Simulation summary

At the PET-OMat-S+D3(BJ) (machine-learned potential) level, Ga₄SeS₃ [P3m1, trigonal] shows a volume of 22 Å³ per atom.

According to r2SCAN meta-GGA, Co₂Ni₂Si₇Ge [Fmm2, orthorhombic] has a volume of 13 Å³ per atom.

Experimentally, unstrained CeO2 (Fm-3m) has a volume of 13.18 Å³/atom (298 K, diffraction). At the r2SCAN meta-GGA level, ceria (CeO₂) (uniaxial strain ε = +4.5% along [111]) shows a volume of 14 Å³ per atom.

According to CHGNet 0.3.0 (machine-learned potential), Fe₇Ni [Im-3m, cubic] ((111) in-plane biaxial strain of +1.6%) has a volume of 12 Å³ per atom.

According to MEAM (force field), Co₅Cu [P-6m2, hexagonal] ((0001) in-plane biaxial strain of -1.5%) has a volume of 11 Å³ per atom.

At the DFT-LDA level, AlGe₂TaO₆ [Fm-3m, cubic] (at p = 2 GPa) shows a volume of 11 Å³ per atom.

According to MACE-MPA-0 (machine-learned potential), Hg5S4Se [R3m] has a volume of 28 Å³ per atom.

According to SevenNet-l3i5 (machine-learned potential), Y₄PTe₃ [Pm-3m, cubic] has a volume of 28 Å³ per atom.

According to DFT (PBE), RuIn₃ [P4₂/mnm, tetragonal] (uniaxial strain ε = -1.5% along [110]) has a volume of 23 Å³ per atom.

In the lab, unstrained InAs (F-43m) shows a volume of 27.79 Å³/atom (diffraction). At the DFT-LDA level, indium arsenide (uniaxial strain ε = -0.75% along [111]) shows a volume of 27 Å³ per atom.

According to MACE-MPA-0 (machine-learned potential), GeSi₇ [C2/m, monoclinic] ((010) in-plane biaxial strain of -0.75%) has a volume of 21 Å³ per atom.

According to rev-vdW-DF2, W₃MoS₆Se₂ [Imm2, orthorhombic] has a volume of 19 Å³ per atom.

At the r²SCAN+D3(BJ) level, BiScSTe₂ [R3m, rhombohedral] shows a volume of 29 Å³ per atom.

According to GFN1-xTB (tight binding), In₆AlP₇ [I-4m2, tetragonal] has a volume of 26 Å³ per atom.

In the lab, unstrained Ag (Fm-3m) shows a volume of 16.87 Å³/atom (diffraction). At the PET-OMat-S (machine-learned potential) level, silver (uniaxial strain ε = +2% along [001]) shows a volume of 18 Å³ per atom.

At the PBE+D3(BJ) level, AlB7P8 [Pmm2] shows a volume of 16 Å³ per atom.

At the MACE-MPA-0 (machine-learned potential) level, In₂GaAlO₆ [P-6m2, hexagonal] ((11-20) in-plane biaxial strain of -2%) shows a volume of 11 Å³ per atom.

At the r²SCAN+rVV10 level, Ba2SiN2Cl2 [C2/m] shows a volume of 26 Å³ per atom.

At the DFT (PBEsol) level, Mo2Co2Ni [I4/mmm] (+0.75% biaxial strain in the (110) plane) shows a volume of 12 Å³ per atom.

At the PET-OMAD-S+D3(BJ) (machine-learned potential) level, Ga₃AlP₃As [Amm2, orthorhombic] (uniaxial strain ε = +1.2% along [100]) shows a volume of 20 Å³ per atom.

At the PET-MAD-S 1.6+D3(BJ) (machine-learned potential) level, Ba₃CaF₈ [Pm-3m, cubic] shows a volume of 18 Å³ per atom.

According to DFT-LDA, Na5PF2 [P4/mmm] (at 12 GPa) has a volume of 14 Å³ per atom.

At the r2SCAN meta-GGA level, CsK3Cl4 [Pm-3m] shows a volume of 35 Å³ per atom.

At the rigid-ion Morse (force field) level, MgZn3O4 [P3m1] (-1.6% uniaxial strain along [1-100]) shows a volume of 12 Å³ per atom.

According to DFT (PBE), WMoO₆ [P4mm, tetragonal] ((001) in-plane biaxial strain of -1%) has a volume of 14 Å³ per atom.

At the rev-vdW-DF2 level, CsGeBrI2 [P4/mmm] shows a volume of 40 Å³ per atom.

According to PET-MAD-S 1.6 (machine-learned potential), TaVS₅ [Pm, monoclinic] has a volume of 21 Å³ per atom.

At the PET-OMat-S (machine-learned potential) level, CrReO₆ [P4mm, tetragonal] (remark: doubtful: it relaxed to a cell whose proportions differ from the given one's by over 8%) shows a volume of 15 Å³ per atom.

According to DFT (PBEsol), AuCuSn₂ [P-3m1, trigonal] (uniaxial strain ε = -1.5% along [1-100]) has a volume of 20 Å³ per atom.

In experiments on PbSe (Fm-3m), the volume is 28.45 Å³/atom (120 K, diffraction). At the r2SCAN meta-GGA level, rock-salt lead selenide [Fm-3m, cubic] shows a volume of 29 Å³ per atom.

According to MACE-MPA-0 (machine-learned potential), PbSrSn₂O₆ [I-42m, tetragonal] has a volume of 14 Å³ per atom.

At the DFT (PBE) level, PtCoGeSi [P2₁/m, monoclinic] shows a volume of 14 Å³ per atom.